DFT (r2SCAN) run on Al2InN3 (space group Cmc21), P substituting for N (3-fold site), 1 in 18 finished: computed largest eigenvalue gap in the neighborhood of the Fermi level = 1.882 eV, computed energy of the lowest unoccupied state relative to the highest occupied state = 1.882 eV
DFT-LDA run on Ge3Si5 (space group Amm2), under +1% of biaxial strain in the (100) plane ({110} on the underlying cubic axes) finished: computed largest eigenvalue gap in the neighborhood of the Fermi level = 0.292 eV, computed energy of the lowest unoccupied state relative to the highest occupied state = 0.292 eV
r2SCAN+rVV10 run on MoWSe2Te2 (space group P3m1) finished: computed largest eigenvalue gap in the neighborhood of the Fermi level = 0.408 eV, computed energy of the lowest unoccupied state relative to the highest occupied state = 0.408 eV
HSE06@PBE run on InGa2Al3N6 (space group P3m1) finished: computed largest eigenvalue gap in the neighborhood of the Fermi level = 2.190 eV, computed energy of the lowest unoccupied state relative to the highest occupied state = 2.190 eV
WC run on AlGaMgO4 (aluminum gallium magnesium oxide) (space group R3m) finished: computed largest eigenvalue gap in the neighborhood of the Fermi level = 2.862 eV, computed energy of the lowest unoccupied state relative to the highest occupied state = 2.862 eV
DFT (r2SCAN) run on MgCdS2 (space group P3m1), neutral S interstitial, 36-atom cell (remark: doubtful) finished: computed largest eigenvalue gap in the neighborhood of the Fermi level = 2.115 eV, computed energy of the lowest unoccupied state relative to the highest occupied state = 2.115 eV
DFT (PBE) run on SnSiO4 (space group Cmmm), neutral tin vacancy defect, 24-atom simulation cell, +1% equibiaxial strain parallel to (001), a {001} plane of the underlying tetragonal lattice (remark: doubtful: the moment doesn't fit the electron count, so bands are partly filled on this k-mesh) finished: computed largest eigenvalue gap in the neighborhood of the Fermi level = 1.867 eV, computed energy of the lowest unoccupied state relative to the highest occupied state = 0.000 eV
DFT (r2SCAN) run on CuPt-type AlInP2, tin-for-indium substitution, 1-in-7 replacement finished: computed largest eigenvalue gap in the neighborhood of the Fermi level = 1.575 eV, computed energy of the lowest unoccupied state relative to the highest occupied state = 0.000 eV [measured: In0.5Al0.5P (zincblende random alloy, F-43m): smallest direct gap 2.6 eV (film, low-temperature optical absorption)]